DFT results

With HSE06, we obtain for a Cu dopant on a Zn site (site 3 of 5) in magnesium zinc oxide (MgZn5O6) [Pm] (1 in 10) (remark: doubtful) a theoretical largest gap near E_F of 2.485 eV.
With HSE06, we obtain for zinc gallium aluminum nitride (Zn3GaAlN4) [Cc] a theoretical largest gap near E_F of 1.988 eV and a theoretical gap between the highest occupied and lowest unoccupied levels of 1.988 eV.
With HISS, we obtain for Sn2OFBr [C2/m] a theoretical largest gap near E_F of 2.758 eV and a theoretical gap between the highest occupied and lowest unoccupied levels of 2.758 eV.
With r²SCAN, we obtain for a neutral Mo-on-Ni antisite in double perovskite NiMoBa2O6 [Fm-3m] (40-atom cell) (remark: not the ground state) a theoretical largest gap near E_F of 0.969 eV and a theoretical gap between the highest occupied and lowest unoccupied levels of 0.000 eV.
With HISS, we obtain for an Ir dopant on an In site in delafossite silver indium oxide (1 in 7) (remark: doubtful) a theoretical largest gap near E_F of 1.944 eV. Experimentally, undoped AgInO2 (3-layer polytype, R-3m) has a band gap of 2.1 eV (powder, diffuse reflectance).
Calculations on α-SrSiO3 [C2/c] with r²SCAN+D3(BJ)-ATM yield a theoretical largest gap near E_F of 5.325 eV and a theoretical gap between the highest occupied and lowest unoccupied levels of 5.325 eV.
With r²SCAN, we obtain for a Mn dopant on a Cu site in delafossite copper(I) gallium oxide (25% Mn) a theoretical largest gap near E_F of 0.372 eV and a theoretical gap between the highest occupied and lowest unoccupied levels of 0.000 eV. Experiment gives undoped CuGaO2 (R-3m) a band gap of 2.55 eV (powder, optical absorption).
With HSE06+D3(BJ), we obtain for Pt substituting for Ag in AgC4N3 [Ima2] (1 in 6) (remark: doubtful) a theoretical largest gap near E_F of 1.975 eV.
With HSE06, we obtain for a neutral Au-on-K antisite in ordered K0.5Na0.5AuSe [Amm2] (24-atom cell) a theoretical largest gap near E_F of 2.529 eV and a theoretical gap between the highest occupied and lowest unoccupied levels of 2.529 eV.
Calculations on a Na dopant on a Pb site (next to 2 S, 1 Se and 3 Te) in ordered PbS0.2Se0.4Te0.4 [Cm] (1 in 15) with r²SCAN (remark: doubtful: the cells may differ in a second way, such as a distortion that only some of them made, so their differences needn't come from the stated change) yield a theoretical largest gap near E_F of 0.982 eV.
With HSE06, we obtain for a Sb dopant on a Se site (next to 3 Cd and 1 Mg) in ordered Mg0.125Cd0.75Zn0.125Se [P-42m] (1 in 16) (remark: doubtful) a theoretical largest gap near E_F of 0.574 eV, a total spin magnetic moment of the cell of 1 μ_B and a largest local spin magnetic moment μ_spin of 0.347 μ_B.
Calculations on a neutral O vacancy defect (site 4 of 4) in ordered Ge0.5Si0.5O2 [Pc] (24-atom cell) with PBEsol+D3(BJ) yield a theoretical largest gap near E_F of 4.171 eV and a theoretical gap between the highest occupied and lowest unoccupied levels of 4.171 eV.
Calculations on an O dopant on a F site in SnFBr [P21/m] (1 in 12) with HSE06 yield a theoretical largest gap near E_F of 2.839 eV and a theoretical gap between the highest occupied and lowest unoccupied levels of 0.000 eV.
With HSE06, we obtain for a S dopant on a Mg site in magnesium dicarbide [P42/mnm] (1 in 16) a theoretical largest gap near E_F of 2.804 eV and a theoretical gap between the highest occupied and lowest unoccupied levels of 2.804 eV.
Calculations on an Ag dopant on a Cu site in barium yttrium copper sulfide (BaYCuS3) [Cmcm] (1 in 6) with AM05 yield a theoretical largest gap near E_F of 1.177 eV and a theoretical gap between the highest occupied and lowest unoccupied levels of 1.177 eV.
Calculations on a neutral Zn vacancy (site 2 of 4) in MgZn2S2Se [P3m1] (48-atom cell) with LDA yield a theoretical largest gap near E_F of 1.837 eV and a theoretical gap between the highest occupied and lowest unoccupied levels of 0.000 eV.
With HSE06+D3(BJ), we obtain for a Hg dopant on a Ga site in ordered In0.75Ga0.25Se [Pmm2] (1 in 4) a theoretical largest gap near E_F of 0.833 eV and a theoretical gap between the highest occupied and lowest unoccupied levels of 0.000 eV.
Calculations on a Be dopant on a Ni site in wolframite-type nickel(II) molybdate [P2/c] (1 in 4) with PBEsol (remark: not the ground state) yield a theoretical largest gap near E_F of 0.439 eV and a theoretical gap between the highest occupied and lowest unoccupied levels of 0.439 eV. In experiments on undoped NiMoO4 (P2/c), the band gap is 1.7 eV (polycrystal, 295 K, optical reflectance edge).
With PBEsol, we obtain for Zr substituting for Sr in cubic SrTiO3 [Pm-3m] (25% Zr) (remark: doubtful: the cells may differ in a second way, such as a distortion that only some of them made, so their differences needn't come from the stated change) a theoretical largest gap near E_F of 2.433 eV and a theoretical gap between the highest occupied and lowest unoccupied levels of 0.000 eV. In experiments on undoped SrTiO3 (Pm-3m), the band gap is 3.2 eV (powder, photoelectrochemical photocurrent spectrum).
Calculations on Cl substituting for Te (site 4 of 4) in Pb7SSe2Te4 [P1] (1 in 8) with PBEsol yield a theoretical largest gap near E_F of 0.291 eV and a theoretical gap between the highest occupied and lowest unoccupied levels of 0.000 eV.
Calculations on a Na dopant on a W site in nickel tungsten oxide [P2/c] (1 in 4) with CAM-B3LYP (remark: not the ground state) yield a theoretical largest gap near E_F of 3.132 eV, a theoretical gap between the highest occupied and lowest unoccupied levels of 3.132 eV, a total spin magnetic moment of the cell of 5 μ_B and a largest local spin magnetic moment μ_spin of 1.031 μ_B. Experiment gives undoped NiWO4 (wolframite, P2/c) a band gap of 2.97 eV.
With HSE06+D3(BJ), we obtain for ordered AlTeCl0.5I0.5 [Cm] a theoretical largest gap near E_F of 2.623 eV and a theoretical gap between the highest occupied and lowest unoccupied levels of 2.623 eV.
With ωB97X, we obtain for a Bi dopant on a Se site (site 2 of 2) in rubidium selenide (RbSe) [P31m] (1 in 18) (remark: doubtful) a theoretical largest gap near E_F of 4.985 eV.
With HSE06+D3(BJ), we obtain for a neutral Br self-interstitial in ordered AlTeCl0.5Br0.5 [Cm] (36-atom cell) a theoretical largest gap near E_F of 2.380 eV and a theoretical gap between the highest occupied and lowest unoccupied levels of 0.000 eV.